## ordered Cu<sub>2</sub>HgSiTe<sub>3.5</sub>S<sub>0.5</sub> (P1, #1)
hybrid DFT (HSE06) results
crystallographic density D<sub>x</sub>: 6.242 g/cc
average distance from each atom to its closest neighbor: 2.491 Å
lattice parameter along the a axis: 6.988 Å
b: 7.252 Å
lattice parameter c: 8.593 Å
mean interatomic distance between sulfur and its 4 nearest neighbouring atoms: 2.492 Å

## wurtzite magnesium telluride, substitutional Ir impurity at the Mg site, 6.25% Ir
DFT-PBEsol results
remark: doubtful
calculated largest energy gap near the Fermi level: 0.831 eV
lab value: undoped MgTe (β, wurtzite, P63mc): band gap 3.49 eV (direct)

## Ti<sub>13</sub>Nb<sub>3</sub> (Amm2, #38), substitutional Hf impurity at the Ti site (site 1 of 7), 1 in 26
vdW-DF2 results
density of states N(E) averaged over approximately E<sub>F</sub> ± 0.4 eV: 1.458 states/eV per atom

## MnNb2S6 (C2/m), sheet, 2 layers
DFT (r2SCAN) results
remark: not the ground state
electron work function: 5.9 eV

## ordered Zn<sub>0.25</sub>Hg<sub>0.75</sub>Se (Cm, #8)
Stillinger-Weber (force field) results
compression modulus: 56 GPa

## HfTa<sub>5</sub>C<sub>6</sub> (P-3m1, #164), substitutional W impurity at the Hf site, 1 in 4
DFT (r2SCAN) results
lattice parameter along the a axis: 3.166 Å
lattice parameter c: 15.50 Å
mean dopant–neighbour distance over the 6 closest atoms: 2.240 Å
ΔV/V (per-atom volumes): -0.793 %

## PtVMoSe6 (Cm)
r2SCAN+rVV10+SOC results
formation energy from the elements: -0.6 eV atom⁻¹

## cubic antiperovskite Ca<sub>3</sub>SnO
HSE12+SOC results
calculated largest energy gap near the Fermi level: 0.408 eV
calculated energy gap between occupied and unoccupied states: 0.408 eV

## NbB2 (P63/mmc)
WC results
calculated VBM–CBM gap: 0.0 eV
lab value: NbB2 (P6/mmm): band gap 0 eV (a metal, no gap)

## Sr3LaPd4As4 (C2/m)
DFT-PBEsol results
volume per atom: 23 Å^3/atom

## Nb<sub>8</sub>Ir (Fmmm, #69)
DFT-PBEsol results
density of states N(E) averaged over approximately E<sub>F</sub> ± 0.4 eV: 0.833 states/eV per atom

## potassium difluorophosphate (Pnma, #62), substitutional Si impurity at the P site, 1 in 4
SevenNet-0 (machine-learned potential) results
substitutional energy: 0.9 eV

## Ca<sub>3</sub>SnSe<sub>4</sub> (P4/mmm, #123), (110) face, 5.9 Å film
HSE03 results
calculated VBM–CBM gap: 2.1 eV

## ordered MgBr<sub>0.5</sub>I<sub>1.5</sub> (Pm, #6), 2D sheet, 2 layers
HSE06+D3 results
conduction band minimum below the vacuum level: 2.4 eV

## VTaC2 (C2/m), (100) surface, 19.4 Å film
hybrid DFT (HSE06) results
remark: doubtful: it includes the strain energy of another functional's geometry
specific surface energy: 1.5 J/m^2

## Ir<sub>8</sub>Co (I4/mmm, #139), (100) face, 4.0 Å film
DFT-PBEsol results
average distance from each atom to its closest neighbor: 2.523 Å
geometric slab thickness excluding atomic radii: 2.500 Å
separation of the closest pair of atoms: 2.454 Å

## BaPd2GeAs (I4/mmm), (100) surface, 8.8 Å film
hybrid DFT (HSE06) results
remark: doubtful: it includes the strain energy of another functional's geometry
specific surface energy: 0.9 J/m^2

## ZrTaSe<sub>2</sub>Te<sub>2</sub> (P-3m1, #164), neutral Te self-interstitial, 24-atom cell, from the pure elements
optB88-vdW results
remark: doubtful: it includes the strain energy of another functional's geometry
energy of formation: 3.1 eV

## Ag<sub>2</sub>ZnCl<sub>4</sub> (I-4, #82), substitutional Au impurity at the Zn site, 1 in 5
evGW0@r2SCAN results
calculated largest energy gap near the Fermi level: 2.348 eV
calculated energy gap between occupied and unoccupied states: 1.593 eV

## CuAgCdSnSe<sub>4</sub> (C2, #5)
WC results
remark: doubtful: it includes the strain energy of another functional's geometry
energy relative to the composition-weighted average of Cu<sub>2</sub>CdSnSe<sub>4</sub> and Ag<sub>2</sub>CdSnSe<sub>4</sub> in their I-42m forms: -2.040 meV/atom

## CaMo6S8 (R-3), P substituting for S (next to 1 Ca and 3 Mo), 1 in 16
DFT (r2SCAN) results
lattice parameter along the a axis: 9.222 Å
lattice parameter c: 11.46 Å
mean dopant–neighbour distance over the 4 closest atoms: 2.509 Å
ΔV/V (per-atom volumes): 0.259 %

## BaAuGe (P-6m2, #187), (11-20) face, 11.1 Å film
BEEF-vdW results
electron work function: 3.5 eV

## SrCo5P2 (Immm)
PET-OMat-S (machine-learned potential) results
G<sub>VRH</sub>: 76.35 GPa
Hill-averaged Young's modulus: 193.4 GPa
maximum zone-centre phonon frequency ω<sub>max</sub> of the modelled cell: 440.1 cm-1
Hill-averaged Poisson ratio: 0.266
polycrystalline longitudinal elastic wave velocity v<sub>l</sub>: 5.870 km/s
polycrystalline transverse sound velocity: 3.312 km/s

## TaFe<sub>4</sub>In (F-43m, #216)
DFT (LDA) results
density of states N(E) averaged over approximately E<sub>F</sub> ± 0.4 eV: 0.905 states/eV per atom
spin polarization near the Fermi level: -7.39 %
largest local spin magnetic moment μ<sub>spin</sub>: 1.778 μB

## Ba<sub>4</sub>AgIn (P4/mmm, #123), (101) face, 7.9 Å film
r2SCAN+SOC results
density of states N(E) averaged over approximately E<sub>F</sub> ± 0.2 eV: 0.938 states/eV per atom

## IrPt (P4/nmm, #129)
MS-PBEl results
density of states N(E) averaged over approximately E<sub>F</sub> ± 0.4 eV: 1.121 states/eV per atom

## MgCd<sub>2</sub>Se<sub>3</sub> (Cm, #8), neutral Mg self-interstitial, 24-atom cell, from the pure elements
PBEsol+D3(BJ) results
remark: doubtful: it includes the strain energy of another functional's geometry
energy of formation: 1.2 eV

## TiWRu3Co3 (P-4m2), Hf substituting for Ti, 1 in 4
PET-OMAD-S (machine-learned potential) results
substitutional energy: 0.1 eV

## HfSnPt<sub>2</sub>Se<sub>8</sub> (P-1, #2), substitutional Ga impurity at the Sn site, 1 in 4
r2SCAN+rVV10 results
lattice parameter along the a axis: 3.742 Å
b: 6.542 Å
lattice parameter c: 11.91 Å
mean dopant–neighbour distance over the 6 closest atoms: 2.623 Å
ΔV/V (per-atom volumes): -1.494 %

## tetragonal manganese mononitride, substitutional Mg impurity at the Mn site, 1 in 16
r2SCAN+rVV10 results
density of states N(E) averaged over approximately E<sub>F</sub> ± 0.4 eV: 0.286 states/eV per atom
spin polarization near the Fermi level: 4.56 %
total spin magnetic moment of the cell: 4.448 μB
largest local spin magnetic moment μ<sub>spin</sub>: 3.441 μB

## NiAu<sub>3</sub> (C2/m, #12), substitutional Pd impurity at the Ni site, 1 in 8
BEEF-vdW results
remark: doubtful: it includes the strain energy of another functional's geometry
substitutional energy: -0.6 eV

## TaW<sub>2</sub>MoSe<sub>8</sub> (P-6m2, #187), neutral Mo antisite on the Se site (site 2 of 4), 36-atom cell, from the pure elements
hybrid DFT (HSE06) results
remark: doubtful: it includes the strain energy of another functional's geometry
energy of formation: 5.5 eV